HSE06 gives Zn2GaAl3O8 (space group R-3m) (-1.2% biaxial strain in the (0001) plane) a calculated band-gap energy of 5.6 eV.

HSE03 gives Ca3GeO (space group Imma, orthorhombic) ((001) plane strained biaxially by +2.25%, remaining dimensions unchanged) a calculated band-gap energy of 0.5 eV. Measurements on unstrained Ca3GeO (Imma) find a band gap of 0.8 eV (powder, diffuse reflectance).

PBEsol predicts that ordered AgI0.5Cl0.5 (space group P4/mmm, tetragonal) has a calculated band-gap energy of 0.2 eV.

HSEsol predicts that CuAu-ordered Ga0.5Al0.5N has a calculated band-gap energy of 4.1 eV.

HSE06 predicts that Mn2InSn (space group P4/mmm) (remark: not the ground state) has a calculated band-gap energy of 0.0 eV.

HSE06 predicts that KRbLaSbSe4 (space group P2/m, monoclinic) has a calculated band-gap energy of 1.9 eV.

evGW0@r²SCAN gives ordered AlP0.5As0.5 (space group P2_1/m, monoclinic) a calculated band-gap energy of 1.0 eV.

HSE06 predicts that 2H-WTe2 (+1.6% axial strain along [0001] at fixed cross-section) (remark: doubtful: the k-points may have missed a band edge, or a crossing of bands) has a calculated band-gap energy of 1.4 eV. When WTe2 (1T', 6-layer polytype) is measured, the band gap is 0.06 eV (quantum spin Hall monolayer on bilayer graphene/6H-SiC, ARPES).

HSE06 gives CuInSiTe4 (space group I-4, tetragonal) a calculated band-gap energy of 1.9 eV.

HSE06 predicts that WPtCu (space group P4/nmm) (+2% biaxial strain in the (110) plane, other dimensions held) has a calculated band-gap energy of 0.0 eV.

DSH predicts that ZnSiN2 (space group R-3m, rhombohedral) has a calculated band-gap energy of 4.0 eV.

DD-r²SCANH gives CdHgZn4S2Te4 (space group C222) a calculated band-gap energy of 1.6 eV.

rVV10 gives H2InI5 (space group P1) a calculated band-gap energy of 1.8 eV.

HSE06 gives Al6Si5 (space group R-3c) (-0.8% biaxial strain in the (0001) plane) a calculated band-gap energy of 0.9 eV.

r2SCAN predicts that TiIrGe (space group P-6m2, hexagonal) (uniaxial [0001] strain of +0.75%) has a calculated band-gap energy of 0.0 eV. Experimentally, unstrained TiIrGe (Pnma) has a band gap of 0 eV (a metal, no gap).

HSE06 gives YZr4O9 (space group P1, triclinic) (at a pressure of 2.5 GPa) a calculated band-gap energy of 0.0 eV.